Compound  Symmetry  Case  Method  Calculated E$_{g}$ [eV]  measured
InGa3O6  R3  +1.5% uniaxial strain along [0001], other dimensions held  PBE  2.03  In0.5Ga1.5O3 (alloy, monoclinic beta-Ga2O3 type (dominant), C2/m): band gap = 4.55 eV (film)
InGaTe$_{2}$  -  2D form  PBEsol  1.36  -
zinc-blende gallium nitride  F$\bar{4}$3m, no. 216  +1.5% [111] uniaxial strain  revPBE  1.25  unstrained GaN (zinc-blende, F-43m): band gap = 3.27 eV (approximate value)
lithium hexafluoroplatinate(IV)  P4$_{2}$/mnm, no. 136  (001)-plane biaxial strain: +3%, cell clamped out of plane  HSE06@PBE  4.66  -
Cd$_{2}$AsI  R3m, no. 160  -  PBE0  1.08  -
ScInAlN$_{3}$  P3m1, no. 156  -  PBE  1.66  -
scandium tantalate  Pnc2, no. 30  -0.8% [001] uniaxial strain  r2SCAN  4.15  -
InAlN$_{2}$  P3m1, no. 156  +2% [0001] uniaxial strain  PBE+SOC  0.70  Al0.5In0.5N (alloy, wurtzite, P63mc): optical gap = 2.56 eV (film, sputtered on sapphire, degenerate n-type 10^20-10^21 cm-3, Burstein-Moss shifted)
Al$_{6}$P$_{3}$As$_{2}$Sb  Cm, no. 8  -  PBEsol+D3  0.62  -
TiSi$_{5}$N$_{8}$  I$\bar{4}$, no. 82  at 9 gigapascals  HSE06  4.37  -
Hf2ZrTiO8  Pm  -  AM05  3.03  -
Li$_{2}$TaNbO$_{6}$  Amm2, no. 38  -  PBE  3.38  -